DFT results

With HSE06, we obtain for the Ti-Fe-Sn compound Ti$_3$Fe$_4$Sn in P4/mmm (in the Ti$_3$Fe$_4$Ga lattice) a calculated VBM–CBM gap of 0.00 eV. Calculations on BaAl2Ga2O7 in P63/m (at 3 GPa) with r2SCAN yield a cell volume per atom of 12.0 Å³/atom. Calculations on B2 TiAu in Pm$\bar{3}$m (under 5 GPa pressure) with r2SCAN yield a cell volume per atom of 16.8 Å³/atom. Experimentally, TiAu (Pm-3m) at ambient pressure has a volume of 17.23 Å³/atom (diffraction). Calculations on the Y-Sc-Zr-Cu compound YScZr$_6$Cu$_4$ in I4mm with HSE06 yield a density of states N(E) averaged over approximately E$_F$ ± 0.4 eV of 0.720 states/eV per atom. Calculations on the Zn-Al compound Zn$_2$Al in Immm with PET-MAD-S 1.6 (machine-learned potential) yield a cell volume per atom of 15.0 Å³/atom. Calculations on ZrVSnS6 in P3m1 with r2SCAN+rVV10 yield a density of 3.952 g/cm³, a ⟨d$_{NN}$⟩ of 2.506 Å, a cell parameter a of 3.562 Å, a lattice parameter c of 17.33 Å and an average distance from the V site to its 6 nearest neighbors of 2.431 Å. Calculations on tribromofluoromethane in Pnma (under 4.5 GPa pressure) with r2SCAN+D3(BJ) (remark: without LO-TO splitting) yield a top zone-centre optical mode of 1059 cm^-1. Calculations on InAlAs2 in P3m1 with PBEsol yield a cell volume per atom of 25.4 Å³/atom. Calculations on the Sr-Cu-Ag-Zn compound Sr$_4$CuAg$_3$Zn$_2$ in Cm (+2% biaxial strain in (001), no Poisson relaxation) with HSE06 yield a calculated VBM–CBM gap of 0.00 eV. With MACE-MPA-0 (machine-learned potential), we obtain for Ca2La2Pd2CuAg in Cm (at 1 GPa) a cell volume per atom of 25.2 Å³/atom. With GFN1-xTB (tight binding), we obtain for ordered Al$_{0.5}$Ga$_{1.5}$O$_3$ in R3 ((0001) in-plane biaxial strain of +3%) a cell volume per atom of 10.7 Å³/atom. With HSE06, we obtain for Zr3Au in P4/mmm a calculated VBM–CBM gap of 0.00 eV. In experiments on Zr3Au (Pm-3n), the band gap is 0 eV (a metal, no gap).